Calculated properties

Ba2SnMnO6 (Fm-3m) by HISS (remark: not the ground state) → magnetization M 0.30 Bohr magnetons per atom
delafossite YCuO2 (R-3m) by AM05 → calculated smallest valence-to-conduction band gap at the same k-point 2.725 eV
boron trisulfide (B$_{2}$S$_{3}$) (Cmc2$_{1}$) by r²SCAN+D3(BJ) → mean atomic volume 14.1 Å³ per atom; vs measured: B2S3 (P21/c): volume = 20.04 Å³/atom (diffraction)
Rb2CsKAg4Te4 (C2/m) by PET-OMAD-S (machine-learned potential) → E$_{f}$ -0.59 eV/atom
AgAs$_{3}$ (R$\bar{3}$m) by PET-OMat-S (machine-learned potential) → mean atomic volume 20.2 Å³ per atom
Sr$_{3}$ZnO$_{4}$ (Cmmm) by rigid-ion Morse (force field) (remark: doubtful: it relaxed to a cell whose proportions differ from the given one's by over 8%; without LO-TO splitting) → maximum zone-center phonon frequency (no LO-TO splitting) 554 cm-1
As$_{4}$O$_{7}$ (P$\bar{1}$) by MACE-MPA-0+D3(BJ) (machine-learned potential) (remark: without LO-TO splitting) → maximum zone-center phonon frequency (no LO-TO splitting) 758 cm-1
AgAlS2 (Pna21) by HSE06 hybrid DFT → mass density 3.843 g/cm^3, mean nearest-neighbor separation 2.329 angstrom, lattice parameter a 6.628 angstrom, unit-cell edge length b 8.033 angstrom, unit-cell parameter c 6.459 angstrom, mean interatomic distance between sulfur and its 2 nearest neighbouring atoms 2.261 angstrom; vs measured: AgAlS2 (chalcopyrite, I-42d): density = 3.94 g/cm³
BaSr$_{3}$Ni$_{4}$Si$_{4}$ (I4mm), (100) plane strained biaxially by +1.5% by r2SCAN meta-GGA → unit-cell parameter c 18.41 angstrom, mass density 4.131 g/cm^3, mean nearest-neighbor separation 2.600 angstrom, minimum distance from Ni to its nearest neighbors 2.274 angstrom, longest Ni–X distance (X = first-shell neighbor) 2.288 angstrom, out-of-plane strain normal to (100) -0.721 %
copper indium disulfide (CuInS$_{2}$) (C2/m) by HSE06 hybrid DFT → mean atomic volume 22.9 Å³ per atom; vs measured: CuInS2 (I-42d): volume = 21.22 Å³/atom (diffraction)
zinc metatitanate (ZnTiO$_{3}$) (P$\bar{1}$), (001) plane strained biaxially by +1% by PBEsol+DMFT → maximum PM-phase persistent d-shell moment 0.000 μB, largest instantaneous d-shell moment m$_{inst}$ 1.192 μB
MgCdZn3Se5 (R3m) by DFT (PBEsol) (remark: doubtful) → average electronic part of the relative permittivity 6.924, long-wavelength index of refraction (isotropic average) 2.631
LaPtPb$_{3}$ (I4mm) by r2SCAN meta-GGA → calculated band gap 0.00 eV
La2Pd2SnAs (P-6m2), on the lattice of La2Pd2GeAs by LAK → density of states N(E) averaged over approximately E$_{F}$ ± 0.2 eV 0.453 states/eV per atom
CuAuSn (I4/mmm) by AM05 → mean atomic volume 17.6 Å³ per atom
ScRuNiAl (F$\bar{4}$3m) by r²SCAN+rVV10 → mean atomic volume 14.1 Å³ per atom
BaSrGe$_{2}$O$_{6}$ (Fm$\bar{3}$m) by DFT (PBEsol) (remark: without LO-TO splitting) → maximum zone-center phonon frequency (no LO-TO splitting) 727 cm-1
ZrVI$_{6}$ (P$\bar{3}$1m) by HSE06+D3(BJ) (remark: not the ground state) → calculated band gap 1.57 eV
KCoTe2 (R3m) by DFT (PBEsol) → bulk modulus K 46 GPa
InGaSe2 (C2/c) by HSE06 hybrid DFT → mean interatomic distance between gallium and its 4 nearest neighbouring atoms 2.429 angstrom
In$_{2}$GaAlSb$_{4}$ (P$\bar{4}$m2) by DFT-LDA (remark: doubtful: the gap is so narrow that the bands may be crossed or inverted) → calculated band gap 0.12 eV
SnSiGe$_{2}$ (P$\bar{4}$m2) by MACE-MPA-0 (machine-learned potential) → mean atomic volume 25.0 Å³ per atom
Mg$_{2}$Au$_{3}$Zn$_{3}$ (Amm2) by PET-MAD-S 1.6 (machine-learned potential) → lowest ω$_{opt}$(Γ) (< 0 if imaginary) 49.50 cm-1
Pb$_{5}$C$_{4}$Ge (I$\bar{4}$) by optB88-vdW → calculated band gap 0.00 eV